At the DFT-r2SCAN level, InAlN2 in P3m1 (-1.6% biaxial strain in the (0001) plane) shows a mean atomic volume of 12.6 Å^3/atom. As measured, BP (F-43m) has a volume of 11.68 Å³/atom (diffraction). According to PET-OMAD-S (machine-learned potential), zinc-blende BP has a mean atomic volume of 11.5 Å^3/atom. When unstrained ZnSe (F-43m) is measured, the volume is 22.76 Å³/atom (diffraction). According to Stillinger-Weber (force field), cubic ZnSe (-2% biaxial strain parallel to (001)) has a mean atomic volume of 22.3 Å^3/atom. When C (Fd-3m) at ambient pressure is measured, the volume is 5.67 Å³/atom (diffraction). At the DFT-PBEsol level, cubic diamond (C) (at 6 GPa) shows a mean atomic volume of 5.6 Å^3/atom. In the lab, PbTe (Fm-3m) shows a volume of 33.61 Å³/atom (298 K, diffraction). At the DFT-PBE level, rock-salt PbTe in Fm-3m shows a mean atomic volume of 35.6 Å^3/atom. When NiAs (P63/mmc) is measured, the volume is 14.07 Å³/atom (diffraction). According to DFT (LDA), nickeline (NiAs) in P6_3/mmc has a mean atomic volume of 13.5 Å^3/atom. At the DFT-PBE level, Hf2Ge in I4/mcm (+1.2% biaxial strain in the (001) plane) shows a mean atomic volume of 20.0 Å^3/atom. Measurements on Cs2AgBiCl6 (Fm-3m) find a volume of 31.43 Å³/atom (293 K, diffraction). According to DFT-r2SCAN, cubic Cs2AgBiCl6 has a mean atomic volume of 31.5 Å^3/atom. At the DFT-PBEsol level, GaAlN2 in P4/mmm shows a mean atomic volume of 8.9 Å^3/atom. In experiments on GaP (F-43m), the volume is 20.24 Å³/atom (diffraction). According to PET-OMAD-S (machine-learned potential), wurtzite GaP has a mean atomic volume of 20.1 Å^3/atom. As measured, PtGa2 (Fm-3m) has a volume of 17.21 Å³/atom (diffraction). At the DFT-PBE level, CaF2-type PtGa2 shows a mean atomic volume of 18.1 Å^3/atom. At the PET-OMat-S (machine-learned potential) level, Ta3Ag in Pm-3m shows a mean atomic volume of 18.0 Å^3/atom. Experiment gives unstrained Sr2ZnN2 (I4/mmm) a volume of 19.24 Å³/atom (diffraction). According to PET-MAD-S 1.6 (machine-learned potential), Sr2ZnN2 in I4/mmm (+1.5% biaxial strain parallel to (001)) has a mean atomic volume of 19.4 Å^3/atom. At the DFT-PBE level, Sc2GaN3 in P-3m1 shows a mean atomic volume of 10.9 Å^3/atom. When KTaO3 (Pm-3m) is measured, the volume is 12.69 Å³/atom (298 K, diffraction). At the LAK level, cubic perovskite KTaO3 shows a mean atomic volume of 12.9 Å^3/atom. According to revPBE, HfRuPdSi2 in I-4m2 has a mean atomic volume of 15.8 Å^3/atom. According to DFT (LDA), VNbC in I-4m2 has a mean atomic volume of 12.5 Å^3/atom. According to EAM (force field), Ta2PtAl5 in P4/mmm (remark: doubtful: it relaxed to a cell whose proportions differ from the given one's by over 8%) has a mean atomic volume of 16.7 Å^3/atom. At the DFT-PBEsol level, InGaAlSb3 in Imm2 shows a mean atomic volume of 30.8 Å^3/atom. At the DFT (LDA) level, Zn2SSe in P-4m2 (+1.5% biaxial strain parallel to (001)) shows a mean atomic volume of 20.4 Å^3/atom. When SrCd (Pm-3m) is measured, the volume is 32.07 Å³/atom (diffraction). At the RPBE level, CsCl-type SrCd shows a mean atomic volume of 33.1 Å^3/atom. When Li2AuGe (F-43m) is measured, the volume is 14.68 Å³/atom (diffraction). According to DFT-PBEsol, Li2AuGe in F-43m has a mean atomic volume of 14.5 Å^3/atom. At the PET-MAD-S 1.6 (machine-learned potential) level, MgZnO2 in R3m shows a mean atomic volume of 11.8 Å^3/atom. According to DFT (LDA), Y3MgTl2 in P-3m1 has a mean atomic volume of 25.1 Å^3/atom.